Computed values

Task: estimate the DFT-r2SCAN result for cubic MgCuAs (F-43m).
Answer: ΔEf -0.40 eV/atom

Q: What does DFT-r2SCAN give for Mg4In3N (P-3m1)?
A: The volume is 19.9 Å³ per atom.

Task: estimate the DFT-r2SCAN result for TiTc (Pm-3m).
Answer: volume 14.8 Å³ per atom
As measured, it has a volume of 15.04 Å³/atom (diffraction).

Task: estimate the DFT-PBEsol result for La2N (I41/amd).
Answer: net spin moment 0.00 μ_B/atom

Task: estimate the DFT-r2SCAN result for Cd3Sc2Ge3O12 (Ia-3d).
Answer: low-frequency dielectric constant 15.1

Q: What does r²SCAN+rVV10 give for tetragonal NaHgBi2 (P4/mmm)?
A: The crystal density is 9.53 g cm⁻³, the energy above the convex hull of competing phases is 68 meV/atom, the E_coh per atom is 1.88 eV/atom and the DOS at EF is 0.51 per eV per atom.

Q: What does DFT-r2SCAN give for paraelectric lithium niobate?
A: The net spin moment is 0.00 μ_B/atom.

Q: What does r²SCAN+rVV10, from the Fermi surface give for tetragonal TlYO (P4/nmm)?
A: The average Drude plasma frequency is 4.86 eV.